Calculations on ZrMoTi₂Si₄ (Pm) with PET-OMAD-S (machine-learned potential) yield a K0 of 157 GPa. Calculations on Sc₂CoPt₃Ag₂ (Fmmm) with PET-OMat-S (machine-learned potential) yield a K0 of 146 GPa. Calculations on In₇Sn₂ (P3̄1m) with HSE06 yield a calculated band gap of 0.00 eV. With PBEsol, we obtain for GaBNP (P3m1) (-3.6% biaxial strain in the (0001) plane) (remark: without LO-TO splitting) a highest Γ-point phonon frequency of 927 cm⁻¹. Calculations on WMoS₂Se₂ (P6̄m2) with GFN1-xTB (tight binding) (remark: doubtful: it relaxed to a cell whose proportions differ from the given one's by over 8%; without LO-TO splitting) yield a highest Γ-point phonon frequency of 436 cm⁻¹. Calculations on Ba3CdSn2O8 (Pm) with PBEsol yield an average electron effective mass of 0.34 m_e. Calculations on MgZn₂S₃ (P3m1) (at p = 2 GPa) with HSE12 yield a calculated direct gap Eg,dir of 4.054 eV. With r2SCAN, we obtain for Cs₂LiScCl₆ (P3̄m1) (keeping the Cs₂LiAlCl₆ lattice) a wavenumber of the lowest-lying optical phonon at the Brillouin zone centre (negative if imaginary) of 44.51 cm⁻¹, a mean electronic dielectric constant ε∞ of 2.890, a n_avg (long-wavelength limit, mean over directions) of 1.700 and a signed birefringence (nε − nω) of 0.020. Calculations on Sr2NiO2F2 (I4/mmm) with BLYP yield a density of states within about 0.2 eV of the Fermi energy of 0.363 states/eV per atom, a near-EF spin polarization of -58.43 % and a largest atomic spin magnetic moment of 0.574 Bohr magnetons. With LDA, we obtain for SrZn₂ (P6/mmm) a wavenumber of the lowest-lying optical phonon at the Brillouin zone centre (negative if imaginary) of 120.3 cm⁻¹. Calculations on NaSnH (Ama2) with HSE06 (remark: doubtful) yield a calculated band gap of 0.24 eV. With MACE-MPA-0 (machine-learned potential), we obtain for CaAlGaSe₄ (Ama2) an atomic volume of 26.2 Å^3/atom. Calculations on Zr2HfIn3 (P4/mmm) with PET-OMAD-S (machine-learned potential) yield a K0 of 99 GPa. Calculations on ZrGe (zirconium monogermanide) (Cmcm) (biaxially strained by -3% in the (001) plane) with PBEsol yield a density of states within about 0.2 eV of the Fermi energy of 0.318 states/eV per atom, an average electron speed at the Fermi level of 4.413 10⁵ m/s, a strain energy of 25.54 meV/atom and a half-trace of the in-plane stress tensor (compression negative) of -7.671 GPa. Calculations on Rb₂TeS₂F₄ (C2/m) with r2SCAN+D4 yield an E_form of -1.84 eV atom⁻¹. With DD-r2SCANH, we obtain for HfSiO₄ (hafnium silicate) (I4̄m2) a calculated direct gap Eg,dir of 9.025 eV. Calculations on HgAl₂Te₄ (I4̄) with GLLB-SC yield a directionally averaged hole effective mass (harmonic mean) of 0.287 m_e. Calculations on LaTa₂Ir₂ (I4/mmm) with r2SCAN yield an E_form of -0.68 eV atom⁻¹. As measured, unstrained Co2Si (Pnma) has a volume of 10.89 Å³/atom (diffraction). With PET-OMat-S (machine-learned potential), we obtain for Co2Si (Fm-3m) (+1% biaxial strain in the (001) plane) an atomic volume of 12.4 Å^3/atom. With HSE06, we obtain for AgZn2AlSe4 (I-42m) a calculated direct gap Eg,dir of 2.216 eV. With rVV10, we obtain for Ba₂SnI₆ (C2/m) (remark: without LO-TO splitting) a highest Γ-point phonon frequency of 114 cm⁻¹. Calculations on SrCaO₂ (R3̄m) with rigid-ion Morse (force field) yield a stiffness matrix element C44 of 70.95 GPa, a polycrystalline Poisson's ratio ν (Hill average) of 0.269, a longitudinal sound velocity vl (polycrystalline) of 6.142 km s⁻¹, a transverse wave speed cT in a polycrystalline solid of 3.453 km s⁻¹ and a Debye temperature from elastic constants of 461.8 K. Calculations on MgCd2AsClI2 (Pm) with MACE-MPA-0 (machine-learned potential) yield an atomic volume of 36.3 Å^3/atom. Calculations on Sc4AsSe3 (Cmmm) (+3% biaxial strain in the (001) plane) with PBEsol yield a density of states within about 0.2 eV of the Fermi energy of 0.475 states/eV per atom, a strain energy of 16.74 meV/atom and a half-trace of the in-plane stress tensor (compression negative) of 4.395 GPa. With TPSS, we obtain for Cs2Mg2PSb (P4mm) an atomic volume of 33.6 Å^3/atom. Calculations on Ra2AsI (R-3m) with r2SCAN (remark: doubtful) yield a directionally averaged hole effective mass (harmonic mean) of 1.426 m_e. With PBEsol+SOC, we obtain for Ti₃Pb (P6₃/mmc) a density of states within about 0.2 eV of the Fermi energy of 1.201 states/eV per atom. Calculations on NiPd2In3 (P-3m1) (on the lattice of Pd2PtIn3) with LDA yield a density of states within about 0.2 eV of the Fermi energy of 0.410 states/eV per atom. Calculations on CsRbH₄N₂ (Pm) (biaxially strained by +3% in the (001) plane) with MN15-L yield a calculated band gap of 1.86 eV. With r2SCAN+D3(BJ), we obtain for LiH₃S₂ (C2/m) a calculated band gap of 4.47 eV. With PBEsol, we obtain for BaSrCrTaO₆ (F4̄3m) (remark: not the ground state) a largest atomic spin magnetic moment of 2.395 Bohr magnetons. With AM05, we obtain for Li2Cd2BrCl5 (P1) a directionally averaged hole effective mass (harmonic mean) of 1.957 m_e.